DFT results

r2SCAN run on Mg4Sn3GeSb8 (space group P1, no. 1) finished: directionally averaged hole effective mass (harmonic mean) = 0.176 mₑ
MS1 run on MgTi4Co5 (space group P4/mmm, no. 123) (remark: doubtful) finished: net magnetization = 0.37 μB per atom
r²SCAN+D3(BJ) run on GaAl2B2As5 (space group R3m, no. 160) finished: volume = 18.9 A^3/atom
PBEsol run on monoclinic Gd2O3 (space group C2/m) finished: volume = 14.2 A^3/atom [measured: Gd2O3 (Ia-3): volume 15.80 Å³/atom (293 K, diffraction)]
MACE-MPA-0 (machine-learned potential) run on CoPd5C2 (space group C2, no. 5) finished: volume = 12.9 A^3/atom
r2SCAN run on HfZr2Li3 (space group I4/mmm, no. 139) finished: computed band gap = 0.00 eV
PET-OMAD-S+D3(BJ) (machine-learned potential) run on C4H8N2OS (space group P21/c, no. 14) (remark: doubtful: it relaxed to a cell whose proportions differ from the given one's by over 8%; without LO-TO splitting) finished: highest optical phonon frequency at Γ = 3317 cm⁻¹
MACE-MPA-0 (machine-learned potential) run on Fe2Si (space group P-3m1), +1% biaxial strain in the (0001) plane finished: volume = 11.1 A^3/atom